In experiments on SrPb3 (P4/mmm), the volume is 30.84 Å³/atom (diffraction). At the DFT-PBEsol level, SrPb3 (Pm-3m) shows an average volume per atom of 30.1 A^3/atom.
At the DFT-PBEsol level, a 2D sheet of BiSc2SbSe4Te2 (-2% biaxial strain in its plane) (remark: doubtful) shows an ionization energy of 4.41 eV.